DFT results

* wurtzite GaN co-doped with Sr (8.33% of cation sites) and Zr (8.33% of cation sites), fully relaxed, single Ga<sub>40</sub>Sr<sub>4</sub>Zr<sub>4</sub>N<sub>48</sub> SQS: GGA-PBEsol (remark: not checked against measurements) lattice constant a 3.284 Å, lattice constant c 5.263 Å
* polar orthorhombic (Pca21) Hf0.5Zr0.5O2 with W on 12.5% of the cation sites and compensating vacancies on 6.25% of the cation sites, stress-free, one quasi-random Zr14Hf12W4O64 cell: DFT-LDA (remark: not checked against measurements; the polar phase is strongly distorted) lattice constant a 5.316 Å, lattice constant b 4.948 Å, lattice constant c 5.040 Å
* wurtzite GaN with Y on 16.7% of the cation sites, (0001) film at -3% biaxial strain, one quasi-random Ga40Y8N48 cell: r2SCAN+rVV10 (remark: not checked against measurements) lattice constant a 3.186 Å, lattice constant c 5.372 Å
* vacancy-compensated Ba-doped Pca2₁ ZrO<sub>2</sub>, Ba on 3.12% of cation sites and vacancies on 1.56% of O sites, film orientation (111), -3% biaxial strain, Zr<sub>31</sub>BaO<sub>63</sub> simulation cell, one quasi-random structure: DFT-LDA (remark: not checked against measurements) lattice constant a 5.167 Å, lattice constant b 4.966 Å, lattice constant c 4.998 Å
* wurtzite GaN co-doped with Mg (4.17% of cation sites) and Ti (4.17% of cation sites), fully relaxed, single Ga<sub>44</sub>Mg<sub>2</sub>Ti<sub>2</sub>N<sub>48</sub> SQS: HSE (remark: not checked against measurements) lattice constant a 3.196 Å, lattice constant c 5.180 Å
* polar orthorhombic (Pca21) ZrO2 with La on 6.25% of the cation sites and Ta on 6.25% of the cation sites, (001) film at -2% biaxial strain, one quasi-random Zr28La2Ta2O64 cell: r2SCAN+rVV10 (remark: not checked against measurements) lattice constant a 5.185 Å, lattice constant b 4.995 Å, lattice constant c 5.189 Å
* scandium-doped bulk GaN in the graphite-like hexagonal phase (sheets held planar, 25% doping on a cation basis, dopants filling neighboring sheets one by one), no applied stress or strain, modeled with a Ga<sub>36</sub>Sc<sub>12</sub>N<sub>48</sub> cell: r²SCAN lattice constant a 3.455 Å, lattice constant c 4.482 Å
* wurtzite AlN co-doped with Ca (8.33% of cation sites) and Si (8.33% of cation sites), film orientation (0001), -1% biaxial strain, Al<sub>40</sub>Ca<sub>4</sub>Si<sub>4</sub>N<sub>48</sub> simulation cell, one quasi-random structure: r²SCAN (remark: not checked against measurements) lattice constant a 3.113 Å, lattice constant c 5.074 Å
* 1T-CoTe<sub>2</sub>: RPBE (remark: without dispersion, so weakly bound layers or chains may lie too far apart) lattice constant a 3.812 Å, lattice constant c 5.849 Å [experiment: a = 3.784, c = 5.403 Å (CdI2 type, quenched)]
* vacancy-compensated Mg-doped Pca2₁ ZrO<sub>2</sub>, Mg on 3.12% of cation sites and vacancies on 1.56% of O sites, film orientation (001), 0% biaxial strain, Zr<sub>31</sub>MgO<sub>63</sub> simulation cell, one quasi-random structure: r²SCAN (remark: not checked against measurements) lattice constant a 5.277 Å, lattice constant b 5.070 Å, lattice constant c 5.107 Å
* wurtzite AlN co-doped with B (8.33% of cation sites) and Gd (8.33% of cation sites), fully relaxed, single Al<sub>40</sub>B<sub>4</sub>Gd<sub>4</sub>N<sub>48</sub> SQS: r²SCAN (remark: not checked against measurements) lattice constant a 3.146 Å, lattice constant c 4.966 Å
* gallium- and tungsten-doped TiO<sub>2</sub> anatase (2 Ga and 1 W in place of titanium in 16 formula units), lowest-energy configuration found, relaxed to zero stress, space group P-4m2, parent anatase axes with a ≤ b: DFT-LDA (remark: not checked against measurements) lattice constant a 3.739 Å, lattice constant b 3.739 Å, lattice constant c 9.556 Å, volume per formula unit 33.40 Å³
* layered hexagonal (held flat) AlN with Zn on 6.25% of the cation sites and compensating vacancies on 2.08% of the N sites, stress-free, one quasi-random Al45Zn3N47 cell: r²SCAN (remark: not checked against measurements) lattice constant a 3.310 Å, lattice constant c 4.160 Å
* perovskite SrTiO3 with 2 Nb for Ti and 1 Sr vacancy in 4 formula units, lowest arrangement found, stress-free, space group C2, pseudocubic axes a ≤ b ≤ c: DFT-LDA (remark: not checked against measurements) lattice constant a 3.863 Å, lattice constant b 3.886 Å, lattice constant c 3.909 Å, volume per formula unit 58.69 Å³, mean bond angle at the anions that join octahedra 168.6 degrees
* planar-constrained hexagonal h-AlN with 8.33% of the cations replaced by B, on a wurtzite-phase (0001) template at -3% epitaxial strain, single quasirandom Al<sub>44</sub>B<sub>4</sub>N<sub>48</sub> supercell: r²SCAN (remark: not checked against measurements) lattice constant a 2.973 Å, lattice constant c 5.061 Å
* wurtzite Al0.83Sc0.17N with In on 4.17% of the cation sites, stress-free, one quasi-random Al38Sc8In2N48 cell: r²SCAN (remark: not checked against measurements) lattice constant a 3.197 Å, lattice constant c 5.054 Å
* layered hexagonal Ga<sub>0.75</sub>Sc<sub>0.25</sub>N kept flat, O substituting on 6.25% of the anion sites, with vacancies on 2.08% of the cation sites compensating, fully relaxed, single Ga<sub>35</sub>Sc<sub>12</sub>N<sub>45</sub>O<sub>3</sub> SQS: GGA-PBEsol (remark: not checked against measurements) lattice constant a 3.419 Å, lattice constant c 4.555 Å
* planar-constrained hexagonal h-GaN with 8.33% of the cations replaced by B, on a wurtzite-phase (0001) template at -3% epitaxial strain, single quasirandom Ga<sub>44</sub>B<sub>4</sub>N<sub>48</sub> supercell: GGA-PBEsol (remark: not checked against measurements) lattice constant a 3.036 Å, lattice constant c 6.041 Å
* planar-constrained hexagonal h-GaN with 16.7% of the cations replaced by Gd, on a wurtzite-phase (0001) template at -1% epitaxial strain, single quasirandom Ga<sub>40</sub>Gd<sub>8</sub>N<sub>48</sub> supercell: r²SCAN (remark: not checked against measurements) lattice constant a 3.265 Å, lattice constant c 5.581 Å
* polar orthorhombic (Pca21) HfO2 with Zr on 25% of the cation sites, with the dopants filling adjacent cation planes in turn, normal to the polar phase's b axis, stress-free, Hf24Zr8O64 cell: r²SCAN lattice constant a 5.256 Å, lattice constant b 5.040 Å, lattice constant c 5.069 Å
* rutile TiO<sub>2</sub> with 1 Ti replaced by Mg and 2 O by F in a supercell of 8 formula units, most favorable arrangement found, cell and ions relaxed, space group C2/m, axes referred to ideal rutile, a ≤ b: GGA-PBEsol (remark: not checked against measurements) lattice constant a 4.626 Å, lattice constant b 4.626 Å, lattice constant c 2.951 Å, volume per formula unit 31.56 Å³, largest deviation of a cell angle from 90° 1.4 degrees
* wurtzite AlN co-doped with Mg (8.33% of cation sites) and Sn (8.33% of cation sites), fully relaxed, single Al<sub>40</sub>Mg<sub>4</sub>Sn<sub>4</sub>N<sub>48</sub> SQS: DFT-LDA (remark: not checked against measurements) lattice constant a 3.141 Å, lattice constant c 5.016 Å
* MoNiP (P-62m): r²SCAN lattice constant a 5.810 Å, lattice constant c 3.733 Å [experiment: a = 5.861, c = 3.704 Å (diffraction)]
* Sc/Ta co-substituted Pca2₁ Hf<sub>0.5</sub>Zr<sub>0.5</sub>O<sub>2</sub> (Sc on 3.12% of cation sites, Ta on 3.12% of cation sites), fully relaxed, single Hf<sub>15</sub>Zr<sub>15</sub>ScTaO<sub>64</sub> SQS: GGA-PBEsol (remark: not checked against measurements) lattice constant a 5.237 Å, lattice constant b 5.028 Å, lattice constant c 5.051 Å
* planar-constrained hexagonal h-AlN with 8.33% of the cations replaced by La, on a wurtzite-phase (0001) template at -2% epitaxial strain, single quasirandom Al<sub>44</sub>La<sub>4</sub>N<sub>48</sub> supercell: GGA-PBEsol (remark: not checked against measurements) lattice constant a 3.123 Å, lattice constant c 5.250 Å
* anatase TiO<sub>2</sub>/ZrO<sub>2</sub> (001) superlattice, 3 and 1 cation planes in turn, stress-free, space group C2, the ideal anatase cell's axes a ≤ b: r2SCAN+rVV10 (remark: not checked against measurements; its symmetry isn't settled) lattice constant a 3.839 Å, lattice constant b 3.839 Å, lattice constant c 9.820 Å, volume per formula unit 36.18 Å³, largest deviation of a cell angle from 90° 0.1 degrees
* flat-layered hexagonal phase of AlN, with out-of-plane buckling not allowed, film constrained in plane to the (0001) net of the wurtzite phase, equibiaxial strain +2%: DFT-LDA (remark: not checked against measurements) lattice constant a 3.150 Å, lattice constant c 4.254 Å
* polar orthorhombic (Pca21) Hf0.5Zr0.5O2 with Gd on 6.25% of the cation sites, Si on 3.12% of the cation sites and compensating vacancies on 1.56% of the O sites, stress-free, one quasi-random Zr15Hf14Gd2SiO63 cell: r²SCAN (remark: not checked against measurements) lattice constant a 5.278 Å, lattice constant b 5.075 Å, lattice constant c 5.104 Å
* ZrO<sub>2</sub> (polar orthorhombic, Pca2_1) co-doped with Al on 6.25% and Y on 6.25% of cation sites, with charge-compensating vacancies on 3.12% of the O sublattice, fully relaxed, single Zr<sub>28</sub>Al<sub>2</sub>Y<sub>2</sub>O<sub>62</sub> SQS: DFT-LDA (remark: not checked against measurements; a more distorted form of the stress-free polar phase is lower) lattice constant a 5.213 Å, lattice constant b 5.027 Å, lattice constant c 5.037 Å
* Heusler Ni<sub>2</sub>NbSn: r²SCAN (remark: the lattice has imaginary phonons at 295 K in one or more functionals) lattice constant a 6.149 Å [experiment: a = 6.156 Å (diffraction)]
* Ga-doped wurtzite Al<sub>0.75</sub>Sc<sub>0.25</sub>N with Ga on 8.33% of cation sites, fully relaxed, single Al<sub>32</sub>Sc<sub>12</sub>Ga<sub>4</sub>N<sub>48</sub> SQS: r2SCAN+rVV10 lattice constant a 3.224 Å, lattice constant c 5.026 Å
* a random zinc-blende Zn0.667Mg0.333Se alloy: r²SCAN lattice constant a 5.761 Å, mean Mg-Se bond length 2.557 Å, mean Se-Zn bond length 2.465 Å